DFT results

Within MACE-MPA-0 (machine-learned potential), rhombohedral AlGdO3 (space group R-3c, #167) is found to have a volume per atom of 10.5 A^3/atom. In experiments on AlGdO3 (Pnma), the volume is 10.38 Å³/atom (295 K, diffraction). hexagonal Mg6AuPt (space group P-6m2, #187) was studied in WC, where its volume per atom equals 18.2 A^3/atom. Within DFT (PBEsol), cubic SnRb2I6 (space group Fm-3m, #225) is found to have a volume per atom of 41.8 A^3/atom. When it is measured, the volume is 43.36 Å³/atom (diffraction). ZnWO4 (space group C2/c) was studied in r2SCAN+rVV10, where its volume per atom equals 11.8 A^3/atom. In experiments on ZnWO4 (P2/c), the volume is 11.03 Å³/atom (diffraction). orthorhombic ordered AlP0.8As0.2 (space group Imm2, #44) was studied in DFT (PBEsol), where its volume per atom equals 21.0 A^3/atom. Fe3PtPdNi (space group Amm2) was studied in EAM (force field), where its volume per atom equals 12.4 A^3/atom. Within PET-MAD-S 1.6 (machine-learned potential), α-Ga2O3 is found to have a volume per atom of 9.7 A^3/atom. Measurements on Ga2O3 (C2/m) find a volume of 10.44 Å³/atom (273 K, diffraction). Within SevenNet-0 (machine-learned potential), alpha-quartz SiO2 (space group P3121) is found to have a volume per atom of 13.4 A^3/atom. When it is measured, the volume is 12.55 Å³/atom (diffraction). hexagonal SnPt was studied in MACE-MPA-0 (machine-learned potential), where its volume per atom equals 20.9 A^3/atom. Experiment gives SnPt (P63/mmc) a volume of 19.78 Å³/atom (diffraction). Within SevenNet-l3i5 (machine-learned potential), trigonal GaCaGeH (space group P3m1, #156) is found to have a volume per atom of 18.0 A^3/atom. In the lab, it shows a volume of 17.90 Å³/atom (diffraction). Within PET-OMat-S (machine-learned potential), tetragonal CuZrSiAs (space group P4/nmm, #129) is found to have a volume per atom of 16.3 A^3/atom. Within DFT (PBE), Ca2HfGeO6 (space group Fm-3m) is found to have a volume per atom of 12.3 A^3/atom. rhombohedral Ta3C2N (space group R32, #155) was studied in DFT (PBEsol), where its volume per atom equals 11.1 A^3/atom. monoclinic Sn2TiS6 (space group C2/m, #12) was studied in DFT-LDA, where its volume per atom equals 20.4 A^3/atom. Within PET-OMat-S+D3(BJ) (machine-learned potential), orthorhombic AlSc2N3 (space group Immm, #71) is found to have a volume per atom of 10.3 A^3/atom. Within GFN1-xTB (tight binding), orthorhombic Si3GeSn2 (space group Imm2, #44) is found to have a volume per atom of 25.5 A^3/atom.